[DFT (PBEsol)] trigonal Hf2TiSiC4 (P3m1): bulk modulus B = 167 GPa
[DFT-LDA] rhombohedral ZrSe2 (R-3m), nanosheet, 4-layer slab: EA = 5.5 eV; vs observed: ZrSe2 (P-3m1): electron affinity = 5.02 eV ((001) face, photoemission threshold minus known band gap)
[HSE06 hybrid DFT] rhombohedral Ru2CoAgAl4 (R-3m), neutral antisite ruthenium on the silver sublattice, 32-atom supercell, elemental reference states (remark: doubtful: it includes the strain energy of another functional's geometry): defect formation enthalpy ΔHf = -3.2 eV
[HSE06 hybrid DFT] orthorhombic MgGa (110) surface (Cmcm), slab thickness = 11.0 Å (remark: doubtful): DOS within ~0.2 eV of EF = 0.164 states/eV per atom
[DFT (PBEsol)] monoclinic ordered Sn0.5Ge0.5Se0.25Te0.75 (Cm): Voigt–Reuss–Hill shear modulus = 25.46 GPa, VRH-averaged elastic modulus E = 63.47 GPa, Hill-averaged Poisson ratio = 0.247
[BEEF-vdW] LaScPt2Ge2 (P-3m1): DOS within ~0.2 eV of EF = 0.397 states/eV per atom
[r2SCAN meta-GGA] orthorhombic Ti3Rh2NiGaAl2 (Amm2), neutral missing titanium atom (site 2 of 2), 27-atom supercell, elemental reference states: defect formation enthalpy ΔHf = 3.2 eV
[SevenNet-l3i5 (machine-learned potential)] MnFePtNi9 (Amm2): formation energy per atom = -0.1 eV atom⁻¹